Calculated properties

Task: estimate the HSE06 result for Th2N2S [P-3m1, no. 164].
Answer: calculated min. direct gap 2.60 eV

Task: estimate the HSE06 result for Dy3BiO4Cl4 [P4mm, no. 99] (remark: 4f levels left out).
Answer: calculated min. direct gap 5.74 eV

Q: What does HSE06 give for In2GeSe [I-42d, no. 122]?
A: The calculated min. direct gap is 0.49 eV and the calculated Eg (with SOC) is 0.39 eV.

Task: estimate the HSE06 result for natisite-type lithium titanium silicate.
Answer: calculated min. direct gap 5.59 eV

Q: What does HSE06 give for Li2HgSiTe4 [I-42m, no. 121]?
A: The calculated min. direct gap is 1.62 eV.

Q: What does HSE06 give for AgMg2InS4 [Pmn2_1, no. 31]?
A: The calculated min. direct gap is 2.90 eV, the crystal density is 3.49 g cm⁻³ and the signed distance to the hull of all other phases (positive above) is 7 meV/atom.

Task: estimate the HSE06 result for SrGeSe2 [P21/c].
Answer: calculated min. direct gap 1.99 eV

Task: estimate the HSE06 result for PrB3O6 [C2/c] (remark: 4f levels left out).
Answer: calculated min. direct gap 7.46 eV

Q: What does HSE06 give for ScAlN2 [Pmc2_1, no. 26]?
A: The calculated min. direct gap is 4.27 eV.

Task: estimate the HSE06 result for PrGa3(BO3)4 [R32, no. 155] (remark: 4f levels left out).
Answer: calculated min. direct gap 6.77 eV

Q: What does HSE06 give for Sc4O4SeS2 [Pc, no. 7]?
A: The calculated min. direct gap is 2.54 eV.

Task: estimate the HSE06 result for Ba2VN3 [Cmce].
Answer: calculated min. direct gap 2.44 eV and calculated Eg (with SOC) 2.44 eV

Task: estimate the HSE06 result for strontium nitrate [Pa-3, no. 205].
Answer: calculated min. direct gap 5.88 eV

Q: What does HSE06 give for spinel ZnGa2O4 [Fd-3m]?
A: The calculated min. direct gap is 4.61 eV.

Task: estimate the HSE06 result for Zn2InPN4 [Pmn2_1, no. 31].
Answer: calculated min. direct gap 2.88 eV

Task: estimate the HSE06 result for Ag2GeS3 [Cmc2_1, no. 36].
Answer: calculated min. direct gap 1.86 eV, crystal density 4.69 g cm⁻³ and signed distance to the hull of all other phases (positive above) -8 meV/atom
As measured, it has a smallest direct gap of 2.13 eV (powder, UV-vis diffuse reflectance) and a density of 4.828 g/cm³ (orthorhombic, calculated from lattice parameters, X-ray).

Task: estimate the HSE06 result for K2AsS3 [P2_1/c, no. 14].
Answer: calculated min. direct gap 3.05 eV

Q: What does HSE06 give for TlTaTeO6 [P312, no. 149]?
A: The calculated min. direct gap is 2.49 eV.

Task: estimate the r2SCAN+rVV10 result for rock-salt LaN [Fm-3m].
Answer: calculated min. direct gap 0.13 eV

Task: estimate the HSE06 result for manganese bismuth selenide [C2/m, no. 12].
Answer: calculated min. direct gap 1.74 eV and calculated Eg (with SOC) 1.01 eV

Q: What does HSE06 give for SrSn3S4 [R-3m, no. 166]?
A: The calculated min. direct gap is 0.55 eV.

Q: What does HSE06 give for CdAl4As4Se [R3m, no. 160]?
A: The calculated min. direct gap is 2.37 eV.

Q: What does r2SCANh give for Pb2ZrTiO6 [P4mm]?
A: The calculated min. direct gap is 4.02 eV, the calculated Eg (with SOC) is 3.23 eV, the crystal density is 7.88 g cm⁻³ and the signed distance to the hull of all other phases (positive above) is 24 meV/atom.

Q: What does HSE06 give for NdMoO4Br [P-1, no. 2] (remark: 4f levels left out)?
A: The calculated min. direct gap is 3.38 eV and the calculated Eg (with SOC) is 2.96 eV.